Simulation summary

Task: estimate the r²SCAN result for tetragonal PbBeN₂ (I4̄2d, tetragonal) (in the BeGeN₂ lattice).
Answer: computed E_gap 0.8 eV

Task: estimate the r2SCAN+SOC result for orthorhombic Mo₁₃Nb₃ (Amm2, orthorhombic).
Answer: computed E_gap 0.0 eV

Q: What does rVV10 give for tetragonal IrBa₂O₄ (I4/mmm, tetragonal) (+1.6% equibiaxial strain in (100))?
A: The computed E_gap is 0.0 eV.
When IrBa2O4 (I4/mmm) is measured, the band gap is 0.11 eV (film, 295 K, optical absorption edge).

Q: What does HSE06 give for hexagonal Ga₂ZnSiO₆ (P6̄m2, hexagonal) (pressurized to 2 GPa)?
A: The computed E_gap is 0.3 eV.

Q: What does PBEsol give for orthorhombic LaGeNO₂ (Pmma, orthorhombic) (in the LaTiNO₂ lattice)?
A: The computed E_gap is 0.0 eV.

Q: What does PBEsol+U give for tetragonal AgAuLa (I4mm, tetragonal)?
A: The computed E_gap is 0.0 eV.

Q: What does TPSS give for α-Cr (-1% equibiaxial strain in (001))?
A: The computed E_gap is 0.0 eV.
In experiments on unstrained Cr (bcc, Im-3m), the band gap is 0 eV (a metal, no gap).

Task: estimate the HSE06 result for rhombohedral WNb₂HfC₄ (R3m, rhombohedral).
Answer: computed E_gap 0.0 eV

Task: estimate the r²SCAN result for tetragonal Co₄Ti₃ (I4/mmm, tetragonal).
Answer: computed E_gap 0.0 eV

Task: estimate the HSE06@PBE result for cubic RbCs₃Br₄ (Im3̄m, cubic).
Answer: computed E_gap 5.5 eV

Q: What does PBEsol+DMFT give for tetragonal IrFe₃ (P4/mmm, tetragonal) (+1.2% equibiaxial strain in (001))?
A: The computed E_gap is 0.0 eV.

Q: What does r²SCAN give for cubic InPd₂Zr (Fm3̄m, cubic)?
A: The computed E_gap is 0.0 eV.
In the lab, it shows a band gap of 0 eV (Heusler, a metal, no gap).